crystal, symmetry, case, functional, remark, result, lab value
PtSSe, -, "sheet, +0.8% biaxial strain in its plane", rev-vdW-DF2, doubtful, ionization energy 5.73 eV, -
BePbSTe, "R3m, rhombohedral", +1.2% uniaxial strain along [11-20], rev-vdW-DF2, -, "average vF 11.02 10⁵ m/s; strain energy 0.051 meV/atom; σ (uniaxial, tension positive) 0.093 GPa", -
SnGeO4, Cmmm, +1% biaxial strain in the (001) plane, SevenNet-l3i5 (machine-learned potential), -, strain energy 1.942 meV/atom; mean in-plane normal stress in the tension-positive convention 2.737 GPa, -
ZrNbCN, "R3m, rhombohedral", -1% biaxial strain in the (0001) plane, DFT (PBEsol), -, electronic DOS in a window of about ±0.2 eV centered on the Fermi energy 0.324 states/eV per atom; average vF 6.838 10⁵ m/s; strain energy 4.057 meV/atom; mean in-plane normal stress in the tension-positive convention -5.583 GPa, -
1T-NiTe2, -, -3% uniaxial strain along [0001], PBE+D3(BJ), -, "electronic DOS in a window of about ±0.2 eV centered on the Fermi energy 0.512 states/eV per atom; average vF 6.055 10⁵ m/s; σ (uniaxial, tension positive) -2.169 GPa", -
HfGeSi4N8, "F-43m, cubic", -, DFT (PBEsol), -, hole conductivity effective mass (directional harmonic mean) 1.287 m₀; shear modulus (VRH average) 142.8 GPa; E_Hill 363.0 GPa; single-crystal elastic constant C11 386.1 GPa; single-crystal elastic constant C12 203.7 GPa, -
A-type Lu2O3, -, -, DFT (PBE), without LO-TO splitting, highest phonon wavenumber at q = 0 (without LO–TO splitting) 522 cm^-1, Lu2O3 (Ia-3): highest zone-centre phonon 612 cm⁻¹ (Raman)
Pb3SnTi2O9, "Pm, monoclinic", -, DFT (PBEsol), doubtful, hole conductivity effective mass (directional harmonic mean) 0.568 m₀, -
Cd2HgS3, "Imm2, orthorhombic", -0.75% biaxial strain in the (001) plane, MACE-MPA-0+D3(BJ) (machine-learned potential), without LO-TO splitting, highest phonon wavenumber at q = 0 (without LO–TO splitting) 278 cm^-1, -
NbMo, "Cmmm, orthorhombic", +3% biaxial strain in the (100) plane, PET-OMat-S (machine-learned potential), -, mean atomic volume 17.5 Å³ per atom, -
NbWMo2S8, "P-6m2, hexagonal", -, r²SCAN+rVV10+SOC, -, theoretical band gap Eg 0.00 eV, -
VNbCSi, "R3m, rhombohedral", -1% biaxial strain in the (0001) plane, r2SCAN meta-GGA, -, electronic DOS in a window of about ±0.2 eV centered on the Fermi energy 0.906 states/eV per atom; average vF 3.459 10⁵ m/s, -